crystal & symmetry & case & functional & remark & result & experiment \\
\hline
trigonal AlMnVC & P3m1 & P3m1-type order, 17% pairs of dissimilar atoms & DFT (PBEsol) & - & magnetic moment 0.4 μB per atom & - \\
tetragonal ordered Ge0.5Si0.5C & P-4m2 & under biaxial strain of -1.5% in the (001) plane & DFT (LDA) & - & atomic volume 11 Å³ per atom & - \\
trigonal HfSi3C2Ge2 & P3m1 & - & rev-vdW-DF2 & - & near-Fermi-level density of states (DOS, window half-width ≈ 0.4 eV) 0.266 states/eV per atom & - \\
NbWO4 & Pmn21 & - & DFT (PBE) & - & maximum first-shell O–neighbour separation r_max 2.088 Å & - \\
Mg4CdZnO6 & P-3m1 & +2% uniaxial strain along [11-20] & PW91 & - & calculated bandgap energy 2.2 eV & - \\
α-caesium lead iodide & Pm-3m & P = 2 GPa & DFT (LDA) & - & atomic volume 43 Å³ per atom & CsPbI3 (Pnma) at ambient pressure: volume 47.46 Å³/atom (295 K, diffraction) \\
demicheleite-(Cl) (bismuth sulfide chloride) & - & under biaxial strain of -1.5% in the (001) plane & PBE+D3(BJ) & - & εs 31 & - \\
Cr & Im-3m & - & PET-MAD-S 1.6 (machine-learned potential) & - & bulk elastic modulus 156 GPa & bulk modulus 160 GPa (298 K) \\
tetragonal NbZrN2 & I41/amd & - & PET-OMAD-S (machine-learned potential) & - & atomic volume 11 Å³ per atom & - \\
orthorhombic ordered W0.25Mo0.75S2 & Pmm2 & under biaxial strain of +1.2% in the (010) plane & optB88-vdW & doubtful & electron effective mass 0.75 m₀ & - \\
tetragonal CdLiPO4 & I-4 & - & DFT (PBE) & - & lattice parameter a 5.034 Å; unit-cell parameter c 7.606 Å; theoretical density 3.692 g/cm³; average nearest-neighbor distance ⟨dNN⟩ 1.718 Å; minimum first-shell distance around Cd 2.228 Å; maximum first-shell Cd–neighbour separation r_max 2.228 Å & - \\
gamma′-Co3Ta & - & - & EAM (force field) & without LO-TO splitting & highest phonon wavenumber at q = 0 (without LO–TO splitting) 285 cm⁻¹ & - \\
orthorhombic MoTi & Cmmm & - & revPBE & - & atomic volume 16 Å³ per atom & - \\
monoclinic Nb2Hf5N7 & C2/m & - & DFT (LDA) & doubtful: it includes the strain energy of another functional's geometry & formation energy per atom -2.0 eV atom⁻¹ & - \\
monoclinic AlGa5P6 & Cm & uniaxial strain ∥ [010]: -3% & HSE06@PBE & - & calculated lowest direct bandgap 2.426 eV & - \\
alpha-Ti & P63/mmc & +1% biaxial strain in the (0001) plane, other dimensions held & DFT (PBE) & without LO-TO splitting & highest phonon wavenumber at q = 0 (without LO–TO splitting) 175 cm⁻¹ & - \\